Calculated properties

[optB88-vdW] LaTi2NbO7 (space group Cmcm) (remark: doubtful: it includes the strain energy of another functional's geometry): enthalpy of formation = -3.24 eV per atom
[LDA] In4GaAl2As7 (space group R3m): enthalpy of formation = -0.30 eV per atom
[PBEsol] B1 rubidium chloride: enthalpy of formation = -1.98 eV per atom [lab value: formation enthalpy -435.4 kJ/mol (B1, 298.15 K)]
[SevenNet-l3i5 (machine-learned potential)] WMo3Se2Te6 (space group Cm) (remark: doubtful: it includes the strain energy of another functional's geometry): enthalpy of formation = -0.33 eV per atom
[LDA] Mg5Se2Te3 (space group R-3m): enthalpy of formation = -1.00 eV per atom
[PBEsol] In4Te5S (space group Cm): enthalpy of formation = -0.29 eV per atom
[PBEsol] BaCa2Sb2 (space group P-3m1): enthalpy of formation = -1.05 eV per atom
[PBE] AlV3O6 (space group R3): enthalpy of formation = -2.42 eV per atom
[PBEsol] CrNbS4 (space group P-6m2) (remark: doubtful: it includes the strain energy of another functional's geometry): enthalpy of formation = -0.88 eV per atom
[PBE] Li5AgCl6 (space group C2/m) (remark: doubtful: it includes the strain energy of another functional's geometry): enthalpy of formation = -1.59 eV per atom
[PBE] Ta2Nb2WP5 (space group R-3m): enthalpy of formation = -0.39 eV per atom
[LDA] Ta5NbN3 (space group Cm) (remark: doubtful: it includes the strain energy of another functional's geometry): enthalpy of formation = -1.34 eV per atom
[PBEsol] CuCo3PtNi3 (space group P-4m2): enthalpy of formation = 0.02 eV per atom
[r2SCAN+rVV10] VSTe (space group P3m1) (remark: doubtful: it includes the strain energy of another functional's geometry): enthalpy of formation = -0.76 eV per atom
[PET-MAD-S 1.6 (machine-learned potential)] Ga3AlN4 (space group Cm), Cm order with 29% unlike pairs: enthalpy of formation = -0.91 eV per atom
[r2SCAN] GeHfO4 (space group P6_3mc): enthalpy of formation = -2.66 eV per atom
[r2SCAN] MgTa11Si8 (space group P4/m) (remark: doubtful: it includes the strain energy of another functional's geometry): enthalpy of formation = -0.56 eV per atom
[LDA] SnGe7C4 (space group Cm): enthalpy of formation = 0.57 eV per atom
[SevenNet-0 (machine-learned potential)] phi-AgIn2 (space group I4/mcm): enthalpy of formation = -0.05 eV per atom
[LDA] Ca2Cu3O4Cl2 (space group I4/mmm): enthalpy of formation = -1.72 eV per atom
[PBEsol] AuAlSb4O12 (space group P2/m) (remark: doubtful: it includes the strain energy of another functional's geometry): enthalpy of formation = -1.17 eV per atom
[PET-MAD-S 1.6 (machine-learned potential)] CuIn2PS2 (space group I-4m2): enthalpy of formation = -0.55 eV per atom
[PBEsol] PtCuAl (space group Imma): enthalpy of formation = -0.37 eV per atom
[PBE+D3(BJ)] rock-salt boron monophosphide: enthalpy of formation = 0.53 eV per atom [lab value: BP (F-43m): formation enthalpy -115.5 kJ/mol (298 K, fluorine combustion calorimetry)]
[PET-MAD-S 1.6 (machine-learned potential)] Ti4CN3 (space group Cmmm): enthalpy of formation = -1.79 eV per atom
[PBE] CuCoPtNi (space group Pmmm): enthalpy of formation = 0.00 eV per atom
[PW91] Au5Sb (space group R32): enthalpy of formation = 0.06 eV per atom
[MACE-MPA-0+D3(BJ) (machine-learned potential)] dipotassium peroxide (KO) (space group P-62m): enthalpy of formation = -1.30 eV per atom [lab value: K2O2 (Cmce): formation enthalpy -496 kJ/mol (298 K)]
[r2SCAN+D4] MgZn4S5 (space group I-4) (remark: doubtful: it includes the strain energy of another functional's geometry): enthalpy of formation = -1.16 eV per atom
[PBEsol] AgBiAsI (space group Pmc2_1): enthalpy of formation = 0.15 eV per atom
[PET-MAD-S 1.6 (machine-learned potential)] Hf3NbC2N2 (space group Cm): enthalpy of formation = -1.45 eV per atom
[PBEsol] In4GaAlAs6 (space group P3m1): enthalpy of formation = -0.22 eV per atom